Benchmark for Li2MnF6 (P-3m1)

### Lattice constant c
| source | value | notes |
|---|---|---|
| PBEsol | 4.379 Å | calculated |
| PBE+U | 4.479 Å | calculated |
| expt. | 4.59 Å | diffraction |

### Lattice constant a
| source | value | notes |
|---|---|---|
| PBEsol | 8.496 Å | calculated |
| PBE+U | 8.649 Å | calculated |
| expt. | 8.42 Å | diffraction |

### Volume
| source | value | notes |
|---|---|---|
| PBE+U | 10.75 Å³/atom | calculated |
| CHGNet 0.3.0 (machine-learned potential) | 10.81 Å³/atom | calculated |
| r2SCAN+U | 10.05 Å³/atom | calculated |
| MACE-MPA-0 (machine-learned potential) | 10.9 Å³/atom | calculated |
| PBEsol | 10.14 Å³/atom | calculated |
| r2SCAN | 10.03 Å³/atom | calculated |
| expt. | 10.44 Å³/atom | diffraction |